| Formula | Symmetry | System | Method | Remark | Result | experiment |
|---|---|---|---|---|---|---|
| wadsleyite (Mg₂SiO₄) | No. 74 | germanium substitutional on silicon (Ge_Si), substituted fraction x = 1/4 | PBEsol | - | calculated widest band gap in the vicinity of the Fermi level 3.974 eV; calculated E_LUMO − E_HOMO 3.974 eV | undoped Mg2SiO4 (forsterite, Pnma): band gap = 7.8 eV |
| Cd₄Hg₃S₆Se | No. 160 | - | HISS | - | calculated widest band gap in the vicinity of the Fermi level 1.007 eV; calculated E_LUMO − E_HOMO 1.007 eV | - |
| Cd₂ZnS₂Te | No. 156 | indium substitutional on cadmium (In_Cd) (site 4 of 4), dopant: In, 6.25% | HSE03 | doubtful | calculated widest band gap in the vicinity of the Fermi level 0.653 eV | - |
| AgGaSeTe | I212121 | - | HSE06 | - | calculated widest band gap in the vicinity of the Fermi level 1.288 eV; calculated E_LUMO − E_HOMO 1.288 eV | - |
| Ga₂MnWO₈ | No. 65 | mercury substitutional on gallium (Hg_Ga), substituted fraction x = 1/8 | HSE06 | doubtful | calculated widest band gap in the vicinity of the Fermi level 1.357 eV; calculated E_LUMO − E_HOMO 1.357 eV; cell spin magnetic moment 11 μB | - |
| ordered Ge₀.₇₅Si₀.₂₅O₂ | No. 5 | - | mBJ | - | calculated widest band gap in the vicinity of the Fermi level 6.376 eV; calculated E_LUMO − E_HOMO 6.376 eV | - |
| perovskite zinc metagermanate | Pnma, orthorhombic | B dopant on a Zn site, 1 in every 8 substituted | HSE06 | - | calculated widest band gap in the vicinity of the Fermi level 3.310 eV; calculated E_LUMO − E_HOMO 0.000 eV | - |
| ordered Cs₀.₄Li₀.₆Br | No. 12 | - | r²SCAN-L | - | calculated widest band gap in the vicinity of the Fermi level 4.814 eV; calculated E_LUMO − E_HOMO 4.814 eV | - |
| ScBiSb₂Te₆ | No. 8 | - | rev-vdW-DF2 | - | calculated widest band gap in the vicinity of the Fermi level 0.508 eV; calculated E_LUMO − E_HOMO 0.508 eV | - |
| InGa₅P₆ | No. 25 | - | r²SCAN0 | - | calculated widest band gap in the vicinity of the Fermi level 3.040 eV; calculated E_LUMO − E_HOMO 3.040 eV | - |
| ordered Mg₀.₈₇₅Zn₀.₁₂₅O | No. 8 | fluorine substitutional on oxygen (F_O) (site 3 of 8), substituted fraction x = 1/32 | HSE06 | - | calculated widest band gap in the vicinity of the Fermi level 4.356 eV; calculated E_LUMO − E_HOMO 0.000 eV | - |
| MnZrO₃ | No. 161 | neutral manganese vacancy (V_Mn), 40-atom supercell | r2SCAN | - | calculated widest band gap in the vicinity of the Fermi level 1.168 eV; calculated E_LUMO − E_HOMO 0.681 eV | - |
| Mg₂CdZn₂O₅ | No. 44 | - | DD-r²SCANH | - | calculated widest band gap in the vicinity of the Fermi level 3.667 eV; calculated E_LUMO − E_HOMO 3.667 eV | - |
| MnC₆N₆H₈O₂ | No. 12 | - | HSE06 | - | calculated widest band gap in the vicinity of the Fermi level 4.973 eV; calculated E_LUMO − E_HOMO 4.973 eV; maximum site-projected spin moment 4.579 μB | - |
| wurtzite MgSe | - | chromium substitutional on magnesium (Cr_Mg), substituted fraction x = 1/24 | LDA | doubtful | calculated widest band gap in the vicinity of the Fermi level 1.152 eV | undoped MgSe (zincblende, F-43m): band gap = 4.0 eV |
| SnSi7Ge8 | Pmm2 | - | SCAN | - | calculated widest band gap in the vicinity of the Fermi level 0.473 eV; calculated E_LUMO − E_HOMO 0.473 eV | - |
| In₂Ga₃Al₃Sb₈ | No. 1 | neutral antisite indium on the aluminum sublattice (In_Al) (site 2 of 3), 32-atom supercell | HSE06 | - | calculated widest band gap in the vicinity of the Fermi level 0.725 eV; calculated E_LUMO − E_HOMO 0.725 eV | - |
| ordered Cd₀.₅Zn₀.₅Te | No. 156 | iodine substitutional on tellurium (I_Te) (next to 1 Cd and 3 Zn), substituted fraction x = 1/18 | r2SCAN | - | calculated widest band gap in the vicinity of the Fermi level 1.215 eV; calculated E_LUMO − E_HOMO 0.000 eV | - |
| Mo3S5Se | P3m1 | Bi substituting for Mo (site 2 of 3), 1 in 12 | LDA | - | calculated widest band gap in the vicinity of the Fermi level 0.202 eV; calculated E_LUMO − E_HOMO 0.000 eV | - |
| GaS | No. 166 | aluminum substitutional on gallium (Al_Ga), dopant: Al, 25% | HSE06+D3 | - | calculated widest band gap in the vicinity of the Fermi level 2.382 eV; calculated E_LUMO − E_HOMO 2.382 eV | GaS (3-layer polytype, R-3m): band gap = 2.55 eV (film, room-temperature photoluminescence) |
| MgCd3S2Se2 | Fmm2 | As substituting for S, 1 in 8 | HSE06 | - | calculated widest band gap in the vicinity of the Fermi level 0.881 eV; calculated E_LUMO − E_HOMO 0.678 eV; cell spin magnetic moment 1 μB; maximum site-projected spin moment 0.414 μB | - |
| Zn₂HfO₄ | No. 74 | neutral oxygen vacancy (V_O) (next to 2 Hf and 2 Zn), 28-atom supercell | AK13 | - | calculated widest band gap in the vicinity of the Fermi level 2.863 eV; calculated E_LUMO − E_HOMO 2.863 eV | - |
| wurtzite-derived BeSiN₂ | - | - | optB86b-vdW | - | calculated widest band gap in the vicinity of the Fermi level 5.180 eV; calculated E_LUMO − E_HOMO 5.180 eV | - |
| ordered Cd₀.₃₇₅Zn₀.₆₂₅Te | No. 25 | neutral tellurium vacancy (V_Te) (site 5 of 6), 32-atom supercell | LDA | - | calculated widest band gap in the vicinity of the Fermi level 1.055 eV; calculated E_LUMO − E_HOMO 1.055 eV | - |
| Eu₂SiS₄ | No. 11 | neutral antisite silicon on the sulfur sublattice (Si_S) (site 1 of 3), 28-atom supercell | HSEsol | - | calculated widest band gap in the vicinity of the Fermi level 0.471 eV; calculated E_LUMO − E_HOMO 0.457 eV; cell spin magnetic moment 54 μB; maximum site-projected spin moment 6.703 μB | - |
| ordered InSe₀.₇₅S₀.₂₅ | No. 186 | arsenic substitutional on sulfur (As_S), substituted fraction x = 1/6 | HSE06+D3(BJ) | - | calculated widest band gap in the vicinity of the Fermi level 0.595 eV; calculated E_LUMO − E_HOMO 0.066 eV; maximum site-projected spin moment 0.282 μB | - |
| fergusonite GdTaO₄ | No. 15 | lithium substitutional on tantalum (Li_Ta), substituted fraction x = 1/4 | PBEsol | - | calculated widest band gap in the vicinity of the Fermi level 2.774 eV; calculated E_LUMO − E_HOMO 0.000 eV | - |
| La₂TeH₄ | No. 166 | phosphorus substitutional on tellurium (P_Te), dopant: P, 25% | ωB97X | doubtful: the cells may be in different spin or electronic states, so their differences needn't come from the stated change | calculated widest band gap in the vicinity of the Fermi level 2.468 eV; calculated E_LUMO − E_HOMO 0.000 eV | - |
| Ag₂Ga₂STe₃ | No. 5 | neutral antisite sulfur on the tellurium sublattice (S_Te) (site 1 of 2), 32-atom supercell | HSE06 | - | calculated widest band gap in the vicinity of the Fermi level 1.386 eV; calculated E_LUMO − E_HOMO 1.386 eV | - |
| KPbP | No. 186 | carbon substitutional on phosphorus (C_P), dopant: C, 12.5% | HISS | - | calculated widest band gap in the vicinity of the Fermi level 0.631 eV; calculated E_LUMO − E_HOMO 0.631 eV; cell spin magnetic moment 1 μB; maximum site-projected spin moment 0.598 μB | - |
| Lu₂O₂S | No. 164 | neutral sulfur vacancy (V_S), 30-atom supercell | HSE06 | - | calculated widest band gap in the vicinity of the Fermi level 1.807 eV; calculated E_LUMO − E_HOMO 1.464 eV | Lu2O2S (P-3m1): optical gap = 4.48 eV (at an unstated temperature, by diffuse reflectance, on a powder) |
| ordered Ga₀.₃₇₅Al₀.₆₂₅As | No. 8 | - | HSE06 | - | calculated widest band gap in the vicinity of the Fermi level 1.892 eV; calculated E_LUMO − E_HOMO 1.892 eV | - |